Crystal	Symmetry	Case	Theory	Remark	Result	experiment
tetragonal RbCuMnS2	I-4m2	under biaxial strain of +1% in the (100) plane	GGA-PBEsol	-	c 13.56 angstrom; D_calc 4.345 g/cm^3; average nearest-neighbour interatomic distance 2.570 angstrom; minimum distance from Cu to its nearest neighbors 2.355 angstrom; d_max from Cu to its first coordination shell 2.367 angstrom; ε_⊥ (normal to the (100) plane) -0.471 %	-
rhombohedral RbLaF4	R-3m	under biaxial strain of +1.6% in the (0001) plane	GGA-PBE	doubtful	directionally averaged hole effective mass (harmonic mean) 4.427 m_e	-
orthorhombic MgZn2Te3	Imm2	under biaxial strain of +3% in the (001) plane	r²SCAN	-	computed E_g (direct) 1.864 eV	-
1T-TiSe2	P-3m1	-	r2SCAN+rVV10	without LO-TO splitting	highest phonon wavenumber at q = 0 (without LO–TO splitting) 304 cm⁻¹	-
hexagonal CaZnGeSe3	P-6	-	PET-OMat-S (machine-learned potential)	-	lowest optical phonon frequency at Γ (imaginary shown as negative) -132.3 cm⁻¹	-
Ti3V3Al2C4	P-3m1	-	r²SCAN	-	volume per atom 11.7 Å³ per atom	-
monoclinic Li2CoSi2O6	C2/c	-	PBE+U	-	unit cell dimension a 5.812 angstrom; b-axis length 9.668 angstrom; c 9.296 angstrom; conventional unit cell angle β 90.40 °	-
cubic K3Bi	Fm-3m	-1% uniaxial strain along [110]	r²SCAN	-	volume per atom 39.7 Å³ per atom	unstrained K3Bi (P63/mmc): volume = 45.17 Å³/atom (diffraction)
tetragonal SnSi6C7	I-4m2	under biaxial strain of +1% in the (001) plane	GGA-PBE	-	ε_⊥ (normal to the (001) plane) -0.707 %	-
cubic GeTiO3	-	-	GGA-PBE	-	Poisson's ratio (Hill) 0.302; v_L (polycrystal) 7.814 km s⁻¹; aggregate shear-wave velocity V_S 4.158 km s⁻¹; θ_D from elastic constants 609.2 K	-
monoclinic VTi3Si2Ge2	Pm	(010) biaxial strain, ε_∥ = +2.4%, ε_⊥ = 0	r²SCAN	-	electronic DOS in a window of about ±0.2 eV centered on the Fermi energy 0.520 states/eV per atom; total energy per atom referenced to zero strain 16.73 meV per atom; mean biaxial stress (tension positive) 7.268 GPa	-
Ti2TaAl3	P4/mmm	-	SevenNet-l3i5 (machine-learned potential)	-	C44 48.97 GPa	-
SrCaMn2Bi4	P4mm	+2.4% uniaxial strain along [100], other dimensions held	PET-OMat-S (machine-learned potential)	not the ground state	total energy per atom referenced to zero strain 3.454 meV per atom; uniaxial stress σ (positive in tension) 1.538 GPa	-
monoclinic TiNiCo2Si2	P21/c	+2.4% shear deformation between [100] and [010]	PET-OMat-S (machine-learned potential)	-	total energy per atom referenced to zero strain 1.915 meV per atom; shear stress component 2.115 GPa	-
cubic MgCuN	F-43m	-	GGA-PBE	-	enthalpy of formation 0.02 eV per atom	-
orthorhombic GaAl4P3As2	Imm2	under biaxial strain of +1% in the (001) plane	GGA-PBE	-	computed E_g (direct) 1.473 eV	-
rhombohedral In3Ga2P2As3	R3m	under biaxial strain of -0.5% in the (0001) plane	r²SCAN	-	volume per atom 24.9 Å³ per atom	-
monoclinic Ga3AlN4	Cm	-	GFN1-xTB (tight binding)	-	volume per atom 12.8 Å³ per atom	-
willemite-II Si3N4	-	-	revPBE	doubtful: it includes the strain energy of another functional's geometry	energy difference ΔE with respect to the P63/m phase 107.3 meV per atom	-
Hg2Zn4Se3Te3	P3m1	-	LDA	doubtful	isotropic shear modulus μ (Hill approximation) 16.38 GPa; polycrystalline Young's modulus (Hill) 45.32 GPa; C11 82.50 GPa; C12 57.43 GPa; C13 48.58 GPa; C33 113.7 GPa	-
tetragonal NaLaTi2O6	P4/mmm	-	GGA-PBE	doubtful	directionally averaged hole effective mass (harmonic mean) 1.264 m_e	-
rhombohedral NaCa3V4O12	R-3	-	PBE+U	-	unit cell dimension a 10.78 angstrom; c 6.670 angstrom	-
tetragonal Pb2GaNbO6	P4/mmm	-	GGA-PBEsol	doubtful	average electron effective mass 0.40 m_e	-
monoclinic Ag2InGaO4	P2/m	-	RPBE	-	enthalpy of formation -1.00 eV per atom	-
CdZn3Se2Te2	Pm	-	Stillinger-Weber (force field)	-	lowest optical phonon frequency at Γ (imaginary shown as negative) 67.50 cm⁻¹	-
trigonal HfVSe4	P-3m1	under biaxial strain of -2% in the (0001) plane	GGA-PBE	-	magnetic moment 0.18 μB per atom	-
hcp Ru	P63/mmc	+2.25% shear strain between [0001] and [1-100]	GGA-PBEsol	-	average nearest-neighbour interatomic distance 2.605 angstrom; minimum distance from Ru to its nearest neighbors 2.605 angstrom; d_max from Ru to its first coordination shell 2.691 angstrom	-
cubic ZrCo2	Fd-3m	-	GGA-PBE	-	electronic DOS in a window of about ±0.2 eV centered on the Fermi energy 1.233 states/eV per atom	-
monoclinic Ge3Si13	Cm	under biaxial strain of -1.6% in the (001) plane	GLLB-SC	-	average electron effective mass 0.29 m_e	-
Hf2NbMoN4	P-6m2	-	GGA-PBEsol	-	enthalpy of formation -1.34 eV per atom	-
TaSe2	-	sheet, +1.5% uniaxial strain along a shortest lattice vector	r²SCAN	-	electronic DOS in a window of about ±0.2 eV centered on the Fermi energy 0.757 states/eV per atom	-
MgCu2-type SrAl2	Fd-3m	-	WC	doubtful	electronic DOS in a window of about ±0.2 eV centered on the Fermi energy 0.525 states/eV per atom	-